Computed values

According to PET-MAD-S 1.6 (machine-learned potential), CuAg2Pd [No. 139] has a volume of 15 Å^3/atom. At the PBEsol+D3(BJ) level, cristobalite-type PNO [No. 24] (uniaxially strained by +1.6% along [100]) shows a volume of 12 Å^3/atom. At the Stillinger-Weber (force field) level, Hg2Zn2SSe3 [No. 160] shows a volume of 25 Å^3/atom. According to LC-ωPBE, Ag2CdGeS3Se [No. 8] has a volume of 23 Å^3/atom. According to OFR2, BaAs2 [No. 15] has a volume of 28 Å^3/atom. Experiment gives BaAs2 (Pc) a volume of 28.99 Å³/atom (diffraction). According to HISS, ordered GaAs0.5Sb0.5 [No. 156] (uniaxially strained by +2.4% along [11-20]) has a volume of 26 Å^3/atom. According to r2SCAN+SOC, GePb3C3Sn [R3m] has a volume of 21 Å^3/atom. At the rVV10 level, Zr3TiSe2Te6 [No. 10] (under biaxial strain of -1% in the (001) plane) shows a volume of 29 Å^3/atom. According to r2SCAN, MnAg3S4 [I-42m] has a volume of 22 Å^3/atom. According to PET-OMat-S+D3(BJ) (machine-learned potential), LiCd2AlSe4 [No. 82] (under 2 GPa) has a volume of 24 Å^3/atom. At the Stillinger-Weber (force field) level, CdHgZn4Te6 [No. 156] shows a volume of 30 Å^3/atom. At the PET-OMAD-S+D3(BJ) (machine-learned potential) level, Al2Te5 [Cmc21] shows a volume of 29 Å^3/atom. According to r2SCAN, SrLa2SnO6 [No. 146] has a volume of 16 Å^3/atom. According to r2SCAN, Nb6C2ON3 [No. 8] (under biaxial strain of +1.2% in the (001) plane) has a volume of 12 Å^3/atom. At the r2SCAN+D3(BJ) level, Ga2O3 [No. 148] (under 3 GPa) shows a volume of 10 Å^3/atom. Experimentally, Ga2O3 (C2/m) at ambient pressure has a volume of 10.44 Å³/atom (273 K, diffraction). According to PET-OMat-S+D3(BJ) (machine-learned potential), IO2F [No. 9] (under biaxial strain of +1% in the (010) plane) has a volume of 16 Å^3/atom.